{"formula": "Na2MnSnO4", "sg": "P2/m, no. 10", "case": "AFM, alternating (100) planes", "xc": "PBEsol", "cell volume per atom [A^3/atom]": 12}
{"formula": "Mo3VS8", "sg": "P-6m2", "xc": "rev-vdW-DF2", "cell volume per atom [A^3/atom]": 18}
{"formula": "Sr2WTiO6", "sg": "C2/m, no. 12", "case": "uniaxially strained by -0.8% along [100]", "xc": "HISS", "cell volume per atom [A^3/atom]": 12}
{"formula": "ordered Ge1.5Si1.5N4", "sg": "P-6, no. 174", "xc": "PBEsol", "cell volume per atom [A^3/atom]": 11}
{"formula": "Pd2GaPb3", "sg": "Fmm2, no. 42", "xc": "HSEsol", "cell volume per atom [A^3/atom]": 21}
{"formula": "Ca2RhO4", "sg": "I4/mmm, no. 139", "xc": "r2SCAN", "remark": "doubtful: two programs disagree under PBEsol", "cell volume per atom [A^3/atom]": 13}
{"formula": "BaScAuTe3", "sg": "Cmcm, no. 63", "xc": "PET-OMat-S+D3(BJ) (machine-learned potential)", "cell volume per atom [A^3/atom]": 29}
{"formula": "ZrNiZnSi2", "sg": "I-4m2, no. 119", "xc": "r2SCAN", "cell volume per atom [A^3/atom]": 14}
{"formula": "Sc4PbAsTe2", "sg": "P2/m", "xc": "r2SCAN+rVV10", "cell volume per atom [A^3/atom]": 24}
{"formula": "SrMg6Al2", "sg": "P4/mmm, no. 123", "case": "(001) plane strained biaxially by -0.75%", "xc": "TM", "cell volume per atom [A^3/atom]": 23}
{"formula": "YIrAl6", "sg": "P4/mmm, no. 123", "xc": "LDA", "cell volume per atom [A^3/atom]": 18}
{"formula": "NbMoCo", "sg": "P1, no. 1", "xc": "PBEsol", "cell volume per atom [A^3/atom]": 14}
{"formula": "Ga7P4As3", "sg": "R3m, no. 160", "xc": "vdW-DF-C09", "cell volume per atom [A^3/atom]": 22}
{"formula": "C6H8O4", "sg": "P1, no. 1", "case": "at a pressure of 4 GPa", "xc": "PET-MAD-S 1.6+D3(BJ) (machine-learned potential)", "cell volume per atom [A^3/atom]": 7, "lab value": "C6H8O4 (P1) at ambient pressure: volume 9.21 Å³/atom (293 K, diffraction)"}
{"formula": "chalcopyrite ZnSnP2", "sg": "I-42d", "case": "+2% biaxial strain in the (110) plane", "xc": "PBEsol+D3", "cell volume per atom [A^3/atom]": 23}
{"formula": "V4Pd", "sg": "Fmmm, no. 69", "case": "at a pressure of 12 GPa", "xc": "MACE-MPA-0 (machine-learned potential)", "cell volume per atom [A^3/atom]": 13}
{"formula": "Co2MnNi6", "sg": "C2/m, no. 12", "xc": "PBEsol", "cell volume per atom [A^3/atom]": 11}
{"formula": "BaAgNiAl5", "sg": "C2/c, no. 15", "xc": "MACE-MPA-0 (machine-learned potential)", "cell volume per atom [A^3/atom]": 20}
{"formula": "C20H16", "sg": "P-1, no. 2", "case": "at a pressure of 3 GPa", "xc": "rVV10", "cell volume per atom [A^3/atom]": 8, "lab value": "C20H16 (P-1) at ambient pressure: volume 9.36 Å³/atom (143 K, diffraction)"}
{"formula": "Zr3PbO", "sg": "Cmcm, no. 63", "xc": "r2SCAN", "cell volume per atom [A^3/atom]": 19}
{"formula": "Ba2AgAuTe2F2", "sg": "P-4m2", "xc": "PBEsol", "cell volume per atom [A^3/atom]": 24}
{"formula": "SbSe2", "sg": "C2/m", "xc": "rev-vdW-DF2", "cell volume per atom [A^3/atom]": 27}
{"formula": "USn", "sg": "R-3m, no. 166", "xc": "SOGGA", "cell volume per atom [A^3/atom]": 22}
{"formula": "LaGa2", "sg": "P6/mmm", "xc": "HSE06", "cell volume per atom [A^3/atom]": 24, "lab value": "volume 23.72 Å³/atom (293 K, diffraction)"}